Ba₂FeNi₃P₈ [P-4m2]
functional: HLE17
magnetic moment: 0.16 μB per atom

full-Heusler MnCo₂Ge, under biaxial strain of -1.5% in the (001) plane
functional: HSE06
magnetic moment: 1.33 μB per atom
experimental value: unstrained MnCo2Ge (Fm-3m): saturation moment per atom = 1.232 μB

MnAu₃Ga [P2₁/m], alternating spin-up and spin-down (010) planes
functional: TASK
magnetic moment: 0.00 μB per atom

MnMoO₄ (manganese molybdate) [P4/nbm], in the unit cell of CaMoO₄
functional: vdW-DF2
magnetic moment: 0.83 μB per atom

full-Heusler HfCo₂Sn
functional: PBEsol
magnetic moment: 0.49 μB per atom
experimental value: saturation moment per atom = 0.388 μB (at 4.2 or 5 K)

TiFePb [P6₃/mmc]
functional: PBEsol+SOC
remark: not the ground state; doubtful
magnetic moment: 0.34 μB per atom

CeAuGe [P63mc], -2.4% biaxial strain in the (11-20) plane
functional: r2SCAN
magnetic moment: 0.33 μB per atom

FeSbO₄ (iron(III) antimonate) [I4₁md], under biaxial strain of +2.4% in the (001) plane
functional: r2SCAN
magnetic moment: 0.00 μB per atom

BaCr₃O₄ [Cmmm], in the unit cell of BaMn₃O₄
functional: HSE06
magnetic moment: 1.50 μB per atom

NpSn₃ [Pm-3m], under biaxial strain of +4.5% in the (001) plane
functional: LDA
magnetic moment: 0.00 μB per atom

NiZn [Pm-3m], in the unit cell of NiNb
functional: PBEsol
magnetic moment: 0.00 μB per atom

γ-nickel(II) orthosilicate, uniaxial strain ∥ [111]: -0.5%
functional: MVS
magnetic moment: 0.57 μB per atom

Co4Al3Si [P4/mmm], at 10 GPa
functional: PBEsol
magnetic moment: 0.12 μB per atom

Cs₂RbCrF₆ [Fm-3m]
functional: r²SCAN+rVV10
magnetic moment: 0.30 μB per atom

Fe₂Pd₅ [Immm]
functional: PBEsol
magnetic moment: 1.09 μB per atom

W₃VCrN₅ [R3m]
functional: HSE06
remark: not the ground state
magnetic moment: 0.49 μB per atom